monoclinic TiSn<sub>2</sub>Te<sub>6</sub> [C2/m, No. 12] by vdW-DF2 → average volume per atom 35 Å3/atom
monoclinic ZnCsSbBr<sub>4</sub>Cl<sub>2</sub> [C2, No. 5] by PBEsol → mean clamped-ion dielectric constant 3.588, long-wavelength refractive index n<sub>∞</sub> averaged over polarisation directions 1.894
Li2PbGeS4 [I-42m] by PBE0 → calculated energy gap 3.8 eV; vs measured: band gap 2.41 eV (tetragonal)
tetragonal GaAgAuPd [I-4m2, No. 119] by HSE06 → DOS near E<sub>F</sub> (about ±0.2 eV) 0.338 states/eV per atom, Fermi velocity averaged over the Fermi surface 10.05 10⁵ m/s
orthorhombic Ag<sub>2</sub>RbKO<sub>4</sub> [Amm2, No. 38] by TASK (remark: doubtful) → m<sub>e</sub>* 2.36 m₀
HfZrMoZn [P4mm] by PBEsol → θ<sub>D</sub> from elastic constants 268.4 K
orthorhombic Pt<sub>6</sub>VTa [Cmmm, No. 65], +2.4% equibiaxial strain in (001) by PET-OMat-S (machine-learned potential) → minimum optical phonon frequency ω<sub>min</sub> at the Γ point (imaginary modes negative) 39.64 cm-1
GeSiC2 [R3m], +1% uniaxial strain along [0001], other dimensions held by PBEsol+D3(BJ) → calculated minimum direct band gap 1.995 eV
Li2RbPS4 [I-42m] by SOGGA → harmonic mean of the directional hole effective masses 2.023 m₀, Voigt–Reuss–Hill shear modulus 15.12 GPa, aggregate Young's modulus Y (VRH) 39.03 GPa, C11 57.92 GPa, C12 30.50 GPa
tetragonal Zn<sub>2</sub>RhV<sub>5</sub> [P-4m2, No. 115] by r2SCAN → average volume per atom 13 Å3/atom
beta-W-type InNb<sub>3</sub>, -1% equibiaxial strain in (110) by HSE06 → average volume per atom 19 Å3/atom; vs measured: unstrained InNb3 (Pm-3n): volume 18.64 Å³/atom (diffraction)
Ni2AgAu [P2/m] by HSE06 (remark: doubtful: the cell isn't fully relaxed) → calculated energy gap 0.0 eV